Calculations on La2CuCoO6 in P21/c with r2SCAN+U yield an enthalpy of formation of -2.4 eV atom⁻¹.
With revPBE, we obtain for CoFe2O4 in Imma an enthalpy of formation of -1.0 eV atom⁻¹. Measurements on CoFe2O4 (Fd-3m) find a formation enthalpy of -1087.8 kJ/mol, or -1.6106 eV/atom.
With r2SCAN+rVV10, we obtain for CsY10C4I18 in P-1 an enthalpy of formation of -1.5 eV atom⁻¹.
Calculations on Mo2SbO8 in C2/m with r2SCAN+U+rVV10 yield an enthalpy of formation of -1.7 eV atom⁻¹.
Calculations on Ba8As3P2 in P2/m with r2SCAN+rVV10 yield an enthalpy of formation of -1.2 eV atom⁻¹.
Calculations on MgCo3FeO8 in C2/m with r2SCAN+U yield an enthalpy of formation of -1.4 eV atom⁻¹.
Calculations on half-Heusler ErPdSb with revTPSS yield an enthalpy of formation of -1.1 eV atom⁻¹.
Calculations on Mn2FeGa in Imm2 with DFT-r2SCAN yield an enthalpy of formation of -0.1 eV atom⁻¹.
Calculations on cuprostibite (Cu2Sb) with vdW-DF3-opt2 yield an enthalpy of formation of 0.0 eV atom⁻¹. When it is measured, the formation enthalpy is -11.7 kJ/mol, or -0.0404 eV/atom (298 K).
Calculations on ordered LaSn0.25Si0.75 in Cm with DFT-r2SCAN yield an enthalpy of formation of -0.8 eV atom⁻¹.
With DFT-r2SCAN, we obtain for Sc4MgC2Se in P-6m2 an enthalpy of formation of -0.9 eV atom⁻¹.
With DFT-r2SCAN, we obtain for La2Y3N4 in C2/m an enthalpy of formation of -1.6 eV atom⁻¹.
With DFT-r2SCAN, we obtain for Ag2HgHF6 in Pc an enthalpy of formation of -1.4 eV atom⁻¹.
With PBE0, we obtain for A15 V3Si in Pm-3n an enthalpy of formation of -0.5 eV atom⁻¹. In the lab, it shows a formation enthalpy of -163 kJ/mol (at 298.15 K, by fluorine combustion calorimetry).
With DFT-r2SCAN, we obtain for Sm4HoN5 in I4 an enthalpy of formation of -1.8 eV atom⁻¹.
With r2SCAN0, we obtain for TiRh in P4/mmm an enthalpy of formation of -1.0 eV atom⁻¹. Experimentally, TiRh (phase not stated) has a formation enthalpy of -143 kJ/mol (calorimetry at 1400 K, high-temperature mixing calorimetry).
Calculations on monoclinic CuO in C2/c with PBE0 yield an enthalpy of formation of -0.7 eV atom⁻¹. In the lab, CuO (C2/c) shows a formation enthalpy of -155 kJ/mol (298 K, rounded value given as exercise data).
Calculations on Cu3AsO6 in C2/c with DFT-r2SCAN yield an enthalpy of formation of -0.9 eV atom⁻¹.
Calculations on L10 PtHg with r2SCAN0 yield an enthalpy of formation of -0.1 eV atom⁻¹.
With r2SCAN0, we obtain for Heusler Co2VGa an enthalpy of formation of -0.4 eV atom⁻¹. In the lab, it shows a formation enthalpy of -113 kJ/mol, or -0.294 eV per atom (at 298 K, by direct synthesis calorimetry).
With DFT-r2SCAN, we obtain for Sm11Ni4In9 in Cmmm an enthalpy of formation of -0.6 eV atom⁻¹.
Calculations on Ti2Ni2IrPtGa2 in Pm with DFT-r2SCAN yield an enthalpy of formation of -0.7 eV atom⁻¹.
With DFT-r2SCAN, we obtain for Ca8AuZn2 in C2/m an enthalpy of formation of -0.2 eV atom⁻¹.
With r2SCAN0, we obtain for half-Heusler TiCoSn an enthalpy of formation of -0.3 eV atom⁻¹.